First-principles data

GaN, (0001) in-plane biaxial strain of +0.75% by PET-OMat-S+D3(BJ) (machine-learned potential) -> E_strained − E_unstrained 1.680 meV atom⁻¹, average in-plane normal stress (+ tensile, − compressive) 3.115 GPa
hexagonal TeZn (P6₃mc) by PBEsol -> B_0 50 GPa; vs experimental value: TeZn (F-43m): bulk modulus 51 GPa
cubic O₃SrTi (Pm3̄m) by r2SCAN -> B_0 191 GPa; vs experimental value: bulk modulus 173.3 GPa (cubic perovskite)
β-NV₂, uniaxially strained by +0.5% along [112̄0] by GFN1-xTB (tight binding) -> atomic volume 10.4 Å^3/atom
P₂ScY (P4/mmm) by MACE-MPA-0 (machine-learned potential) -> atomic volume 21.0 Å^3/atom
ordered WS₀.₅Se₁.₅ (P2/m), (001) in-plane biaxial strain of -1% by optB88-vdW -> computed minimum direct energy gap 1.229 eV
O₄RuTa (Cmmm) by SevenNet-l3i5 (machine-learned potential) -> lowest ω_opt(Γ) (< 0 if imaginary) 88.47 cm-1
MgTiO3 (Pm-3m) by RPBE -> electron band mass 0.32 m0
GaN₃Y₂ (P3m1) by PBEsol -> Debye temperature from elastic constants 346.1 K
ordered In₀.₂Ga₀.₆Al₀.₂As (C2), ordering with C2 symmetry, 50% of pairs unlike by MACE-MPA-0 (machine-learned potential) -> longitudinal wave velocity of the polycrystalline aggregate 4.493 km/s, transverse wave speed c_T in a polycrystalline solid 2.382 km/s, Debye temperature from elastic constants 271.8 K
ordered Hf₀.₅Zr₀.₅N (P4/mmm) by PET-OMAD-S (machine-learned potential) -> Hill shear modulus 145.6 GPa, VRH Young's modulus 366.9 GPa, second-order elastic constant C11 437.1 GPa, second-order elastic constant C12 224.8 GPa, second-order elastic constant C13 101.7 GPa, second-order elastic constant C33 564.8 GPa
C₃Ge₃Sn₈ (Cm) by PBE -> formation energy from the elements 0.71 eV/atom
Ag12Sn3Sb (Pmm2) by PBEsol -> formation energy from the elements -0.04 eV/atom
α-quartz SiO2 (P3121), -0.5% biaxial strain in the (0001) plane by PBE -> computed band gap 5.64 eV; vs experimental value: unstrained SiO2 (quartz, P3121): band gap 9.0 eV (approximate)
ordered AlP₀.₅As₀.₅ (P3m1), constrained to the Ga₂PAs lattice by PBE -> lowest ω_opt(Γ) (< 0 if imaginary) 88.30 cm-1, relative permittivity ε_r (electronic contribution, averaged over directions) 8.826
Fe₄PdPt₃ (Cmmm) by r2SCAN -> magnetic moment per atom 1.77 μ_B/atom
HfO₆PbSr₂ (P4/m) by PBEsol -> computed minimum direct energy gap 1.751 eV
Rb5MnSi2 (P63/mmc) by PBE -> largest local spin magnetic moment μ_spin 3.790 μ_B
Co3Mn2S2 (R-3m), -4.5% biaxial strain in the (0001) plane by PBE -> magnetic moment per atom 1.02 μ_B/atom
TiSiC2 (P3m1), +2% biaxial strain in the (0001) plane by LDA -> E_strained − E_unstrained 7.549 meV atom⁻¹, average in-plane normal stress (+ tensile, − compressive) 5.526 GPa
MoN₃Ti₂ (P3̄m1), constrained to the HfTi₂N₃ lattice by PBE -> mean NN distance 2.166 Å, Mo-site bond length averaged over the 6 nearest neighbours 2.215 Å
STl₂ (P6₃/mmc) by PBEsol -> atomic volume 25.7 Å^3/atom; vs experimental value: STl2 (R3): volume 28.91 Å³/atom (diffraction)
macedonite (O₃PbTi) by PBEsol -> Hill shear modulus 46.75 GPa, VRH Young's modulus 117.6 GPa, second-order elastic constant C11 249.8 GPa, second-order elastic constant C12 104.2 GPa, second-order elastic constant C13 75.05 GPa, second-order elastic constant C33 51.50 GPa; vs experimental value: Young's modulus 81 GPa (298 K), C11 235 GPa (single crystal, Brillouin scattering), C12 101 GPa (Brillouin scattering), C13 99 GPa (single crystal, Brillouin scattering), C33 70 GPa (single crystal, Brillouin scattering)
ordered Sc₀.₈₇₅Ga₀.₁₂₅N (C2/m) by PBE (remark: doubtful: the gap is so narrow that the bands may be inverted) -> directional harmonic mean hole mass ⟨1/m_h*⟩⁻¹ 0.412 m0
Pt4S3Se4Te (Pm), +1% biaxial strain in the (001) plane by rev-vdW-DF2 -> lattice constant a 7.415 Å, unit cell dimension b 3.717 Å, lattice constant c 9.464 Å, mass density 8.405 g/cm3, mean NN distance 2.389 Å, d_min(Te–first shell) 2.598 Å
FeReS₄ (P2/m) by PBE -> N(E) within ~0.2 eV of E_F 0.309 states/eV per atom
Al₄O₅ (Cmcm) by PBEsol -> atomic volume 10.3 Å^3/atom
AuGaIn₂P₄ (Pmm2) by PET-MAD-S 1.6 (machine-learned potential) -> B_0 75 GPa
W4Se7Te (Cm), -1.2% biaxial strain in the (100) plane by GFN1-xTB (tight binding) (remark: doubtful) -> electron band mass 0.50 m0
HfMgO₆PbTi (Amm2), 6 GPa by LDA -> computed band gap 1.72 eV
Ag₅CuSn₂ (Pm) by PBEsol -> lattice constant a 5.047 Å, unit cell dimension b 4.705 Å, lattice constant c 5.894 Å, mass density 9.971 g/cm3, mean NN distance 2.850 Å, conventional-cell β 90.34 °
ordered Ga₀.₅Al₀.₅Sb₀.₂₅As₀.₇₅ (Fmm2), 3 GPa by HSE06@PBE -> computed minimum direct energy gap 1.518 eV